Calculated properties

formula	space group	system	method	average volume per atom [Å3/atom]	lab value
Cd4 Mo1	Im-3m, #229	-	DFT (LDA)	24	-
ZrSeTe	P-3m1	-	rVV10	29	-
Ba3 Ga1 O1	Pm-3m, #221	-	WC	31	-
Sn2Si3	Imm2	-	GFN1-xTB (tight binding)	26	-
As2 Ge3 P3 Sb1 Zn3	Cm, #8	-	DFT-HSE06	23	-
BaSnO3 (barium stannate)	Pnma, #62	-	DFT-PBEsol	18	BaSnO3 (Pm-3m): volume = 13.87 Å³/atom (diffraction)
CaIn2O4	Cmcm	+1% biaxial strain in the (100) plane	DFT-PBEsol	13	-
PtCoO2 delafossite	-	-1.5% biaxial strain in the (10-10) plane	DFT-r2SCAN	10	-
Ag1 Al1 Hg2 Te4	I-42m, #121	at 1.5 GPa	r²SCAN0	32	-
C1 Si2 Sn1	Fmm2, #42	-	HISS	18	-
KLiSn2Br6	R3	-	DFT-r2SCAN	35	-
Li1 Mg1 Pt1 Sb1	F-43m, #216	-	PET-OMAD-S (machine-learned potential)	17	-
MgCd2HgSSe3	Pm	-	DFT-HSE06	28	-
Cd1 Hg2 S1 Te3 Zn1	Amm2, #38	-	HISS	31	-
Pd1 Ru1 Sc2	P4/mmm, #123	-	HISS	17	-
Pd3 S3 Se2 Te1	P3m1, #156	-	vdW-DF2	22	-